* GaBNP (P-6m2), (0001) biaxial strain, ε = +1%: PBE+D3(BJ) volume 15.7 Å³/atom
* B2 AlNi (Pm-3m), (001) biaxial strain, ε = -1.5%: revPBE volume 12.2 Å³/atom; vs measured: unstrained AlNi (Pm-3m): volume 11.96 Å³/atom (diffraction)
* ordered In0.5Ga0.5N (P3m1): GW (G0W0 from PBEsol) theoretical smallest direct gap 0.738 eV; vs measured: In0.5Ga0.5N (alloy, wurtzite, P63mc): band gap 1.75 eV (film, 295 K, optical absorption)
* NbIn2SbO8 (Cm): r²SCAN+D3(BJ) mean electronic relative permittivity 3.995, long-wavelength refractive index (mean over directions) 1.999
* MnCdSeTe (R3m), magnetic ordering: ferromagnetic: WC largest spin moment on one atom 4.122 μB
* PbHgSTe (R3m): PET-OMAD-S (machine-learned potential) elastic constant C11 70.78 GPa, elastic constant C12 55.48 GPa, elastic constant C13 39.63 GPa, elastic constant C33 79.05 GPa, elastic constant C44 9.06 GPa
* ordered Ba0.5Ca0.5CdSi (Pmm2): PET-MAD-S 1.6 (machine-learned potential) volume 27.3 Å³/atom
* Ga2AgS4 (I4/mmm): PBE+D3 density of states within about 0.2 eV of the Fermi level 0.603 states/eV per atom
* Zn2AsF (R3m): SevenNet-l3i5 (machine-learned potential) formation energy -0.67 eV/atom
* Cr2NbSi6 (C222), (001) biaxial strain, ε = -2%: PET-MAD-S 1.6 (machine-learned potential) volume 12.3 Å³/atom
* Pb2Ti4O9F2 (C2/m): GLLB-SC theoretical smallest direct gap 4.420 eV
* In4PSb3 (Cm), +1.6% biaxial strain in the (010) plane: GGA-PBEsol lattice constant a 15.14 Å, lattice constant b 4.448 Å, lattice constant c 7.916 Å, density 5.412 g/cm³, mean distance to the nearest neighbour 2.707 Å, shortest distance from In to its first shell of neighbours 2.582 Å